V6GaNi (Pm-3) (1 + 1 superlattice) was studied in DFT-PBEsol, where its volume per atom equals 12.7 Å3/atom.

MnSeS (P3m1) (1 + 1 superlattice) was studied in r2SCAN+rVV10, where its volume per atom equals 19.5 Å3/atom.

TiNbC (P3m1) (1 + 1 superlattice) was studied in DFT-HSE06, where its volume per atom equals 13.3 Å3/atom.

Within MACE-MPA-0 (machine-learned potential), TaTiCo6 (P4/nmm) (2 + 2 superlattice) is found to have a volume per atom of 12.1 Å3/atom.

FeCoPt2Ni2 (P-6m2) (2 + 2 superlattice) was studied in DFT-PBEsol, where its volume per atom equals 12.3 Å3/atom.

AlGaTe2 (P4/mmm) (1 + 1 superlattice) was studied in SevenNet-0 (machine-learned potential), where its volume per atom equals 27.0 Å3/atom.

Within DFT-PBEsol, trigonal BaSi2 (P-3m1) is found to have a volume per atom of 24.6 Å3/atom. Experiment gives BaSi2 (P-3m1) a volume of 25.20 Å³/atom (diffraction).

Within PET-OMat-S (machine-learned potential), Mn4Fe2Pb3Ge3 (Pmmm) (1 + 1 superlattice) is found to have a volume per atom of 17.4 Å3/atom.

AlInB4 (Pmma) (2 + 2 superlattice) was studied in DFT-HSE06, where its volume per atom equals 10.0 Å3/atom.

Within MACE-MPA-0 (machine-learned potential), ScTlCu2O4 (P-3m1) (1 + 1 superlattice) is found to have a volume per atom of 14.5 Å3/atom.

Within DFT-PBEsol, Sr3Ca3SeTeS4 (C2) (2 + 2 superlattice) is found to have a volume per atom of 26.5 Å3/atom.

Within DFT-r2SCAN, Fe2CoGa4 (I4/mmm) is found to have a volume per atom of 12.9 Å3/atom.

Ru2Co2Cu2AlGa (P4mm) (2 + 2 superlattice) was studied in DFT-PBEsol, where its volume per atom equals 12.1 Å3/atom.

Within PET-MAD-S 1.6 (machine-learned potential), barium pernitride (C2/c) is found to have a volume per atom of 18.1 Å3/atom. Experimentally, it has a volume of 18.37 Å³/atom (295 K, diffraction).

Within DFT (LDA), LiTlBr2Cl2 (P21/m) (2 + 2 superlattice) is found to have a volume per atom of 24.3 Å3/atom.

Within EAM (force field), Co2PtCu3 (Amm2) is found to have a volume per atom of 11.7 Å3/atom.